First-principles data

Calculations on Mo3 S4 Se4 W1 in P3m1 (+3% [11-20] uniaxial strain) with GFN1-xTB (tight binding) (remark: doubtful: it relaxed to a cell whose proportions differ from the given one's by over 8%) yield a volume of 18.9 Å³/atom.
With PBE+D3(BJ), we obtain for Al1 P1 S4 in P222 a formation energy of -0.64 eV/atom.
Calculations on ordered Ge$_{0.25}$Si$_{0.75}$ in P-4m2 ((100) in-plane biaxial strain of +3%) with GFN1-xTB (tight binding) yield an energy relative to the unstrained cell of 19.26 meV/atom and a mean in-plane stress, positive in tension of 4.324 GPa.
With PBEsol, we obtain for an ultrathin sheet of Bi2 S1 Te2 (remark: doubtful) an ionization energy of 6.11 eV.
With rVV10, we obtain for Co2CCl2 in P-3m1 a formation energy of -0.13 eV/atom.
Calculations on Ag1 Ga1 O1 S1 in R3m with PBEsol yield a calculated band gap of 0.00 eV.
With PBE, we obtain for H3 Na1 O1 V1 in P-1 (remark: not the ground state; doubtful) a largest spin moment on one atom of 0.726 μB.
Calculations on Mo2 S6 W1 in P3m1 (-1% [11-20] uniaxial strain) with PBE+D3(BJ) yield a calculated smallest direct gap of 1.611 eV.
With SevenNet-0 (machine-learned potential), we obtain for C1 Ti1 W1 in P3m1 ((10-10) in-plane biaxial strain of +2%) a volume of 13.3 Å³/atom.
Calculations on forsterite (Mg$_{2}$SiO$_{4}$) in Pnma (-1.5% [100] uniaxial strain) with PBEsol yield a mean electron effective mass of 0.41 m_e.
Calculations on As1 I1 Nb1 in Cm (-3% [100] uniaxial strain) with PET-OMat-S (machine-learned potential) yield a volume of 27.3 Å³/atom.
As measured, Li2 Ni1 O8 W2 (triclinic, P-1) has a = 4.904, b = 5.597, c = 5.836 Å (300 K, powder XRD refinement, on the paper's own axes). With PBEsol, we obtain for Li2 Ni1 O8 W2 in P-1 ((010) in-plane biaxial strain of -1.5%) a lattice constant a of 4.811 Å, a lattice constant b of 5.570 Å, a lattice constant c of 5.708 Å, a density of 7.292 g/cm³, a mean distance to the nearest neighbour of 1.869 Å and a shortest distance from Ni to its first shell of neighbours of 1.980 Å.
Calculations on Mn1 O4 P1 in Pnma with r2SCAN yield a largest spin moment on one atom of 3.780 μB.
Calculations on Cd3 Mg2 S4 Te1 in I-4m2 with PBEsol (remark: doubtful) yield a static dielectric constant of 9.1.
Calculations on Co6 Nb1 Ti1 in P6$_{3}$/mmc with PBE yield a volume of 12.0 Å³/atom.
With PET-MAD-S 1.6 (machine-learned potential), we obtain for Bi7 Ge1 Zr4 in Pm (remark: without LO-TO splitting) a highest zone-center phonon frequency of 191 cm-1.